Simulation summary

Calculations on GaBN₂ (P4̄m2, tetragonal) (+2% [110] uniaxial strain) with DFT-HSE06 yield a volume of 8.4 Å³/atom.
With DFT-PBEsol, we obtain for W3Ta2MoAl2 (Pm) a volume of 15.7 Å³/atom.
Calculations on Fe₄Pt₃Co (C2/m, monoclinic) with DFT-r2SCAN yield a volume of 13.4 Å³/atom.
Calculations on AlGaSb₂ (Cm, monoclinic) with DFT-PBEsol yield a volume of 22.8 Å³/atom.
With DFT-PBEsol, we obtain for CuNiLa₂Si₄ (Amm2, orthorhombic) a volume of 17.8 Å³/atom.
With DFT (LDA), we obtain for YGe₃ (Cmcm, orthorhombic) (at 2 gigapascals) a volume of 19.1 Å³/atom.
With r2SCAN+D3(BJ), we obtain for W₃TaS₇Te (P3m1, trigonal) (+1.5% [112̄0] uniaxial strain) a volume of 19.3 Å³/atom.
Calculations on Zn₂CdMg₂Se₅ (I4̄m2, tetragonal) with DFT-PBEsol yield a volume of 25.0 Å³/atom.
Calculations on Ti3CrCN (Amm2) (spins up-up-down) with DFT (LDA) yield a volume of 11.3 Å³/atom.
Calculations on Al₅In₂As₆Sb (R3m, rhombohedral) (+0.75% [11̄00] uniaxial strain) with PET-MAD-S 1.6 (machine-learned potential) yield a volume of 25.3 Å³/atom.
Calculations on Pb₂VLiO₆ (R3, rhombohedral) with DFT-PBEsol yield a volume of 12.5 Å³/atom.
With DFT-r2SCAN, we obtain for NiIr₈ (I4/mmm, tetragonal) (-1.5% [100] uniaxial strain) a volume of 13.8 Å³/atom.
With DFT-PBEsol, we obtain for Ni₅PdTe₆Se₂ (R3m, rhombohedral) a volume of 20.5 Å³/atom.
With r2SCAN+D3(BJ)-ATM, we obtain for C₂CdN₂Se₂ (P2₁/c, monoclinic) a volume of 20.3 Å³/atom.
Calculations on CaNaSbCl₆ (P312, trigonal) with DFT-HSE06 yield a volume of 28.8 Å³/atom.
With PET-OMat-S (machine-learned potential), we obtain for Nb₄V₉ (R3̄m, rhombohedral) a volume of 15.2 Å³/atom.
With DFT-PBEsol, we obtain for Sn₂AuPdAg₂ (P4/nmm, tetragonal) a volume of 18.9 Å³/atom.
With BEEF-vdW, we obtain for HfTiVSe6 (Cm) (+1.5% uniaxial strain along [010]) a volume of 24.9 Å³/atom.
Calculations on CdGa4As4Se (R3m) (+2% uniaxial strain along [11-20]) with CHGNet 0.3.0+D3(BJ) (machine-learned potential) yield a volume of 23.6 Å³/atom.
Calculations on Rh8Cu (I4/mmm) (at 8 GPa) with GFN1-xTB (tight binding) yield a volume of 13.7 Å³/atom.
With DFT (LDA), we obtain for TiMn2Fe5 (I4/mmm) (at 5 GPa) (remark: doubtful) a volume of 10.2 Å³/atom.
Calculations on A15 Ti3Ir (Pm-3n) with DFT (LDA) yield a volume of 14.8 Å³/atom. In the lab, it shows a volume of 15.71 Å³/atom (diffraction).
With r2SCAN+D3(BJ), we obtain for CH3N3O2Se (P-1) a volume of 11.6 Å³/atom.
With SCAN, we obtain for stannite CZGSe (I4̄2m, tetragonal) a volume of 21.6 Å³/atom. In experiments on it, the volume is 21.73 Å³/atom (diffraction).
Calculations on Ca2UP2O10 (C2/m) with DFT-PBEsol yield a volume of 12.8 Å³/atom.
Calculations on Al₂SSe₂ (Cc, monoclinic) (+0.5% [001] uniaxial strain) with DFT-r2SCAN yield a volume of 24.4 Å³/atom.
Calculations on Sc2Hf2Pd9Pt3 (C2/m) with DFT-r2SCAN yield a volume of 15.8 Å³/atom.
With DFT-r2SCAN, we obtain for La4Ag2InGa (R-3m) a volume of 28.5 Å³/atom.
With DFT-PBEsol, we obtain for HfAg₃NaS₄ (Ima2, orthorhombic) a volume of 23.7 Å³/atom.
Calculations on Zn₄Hg₂SeTe₅ (P3m1, trigonal) with DFT-r2SCAN yield a volume of 29.8 Å³/atom.
With DFT-PBEsol, we obtain for InAu₅Co₄ (P4/mmm, tetragonal) a volume of 14.9 Å³/atom.
With DFT-r2SCAN, we obtain for VSe (P63/mmc) (-2% biaxial strain in the (0001) plane) (remark: not the ground state) a volume of 18.8 Å³/atom. Experiment gives unstrained VSe (P63/mmc) a volume of 16.59 Å³/atom (diffraction).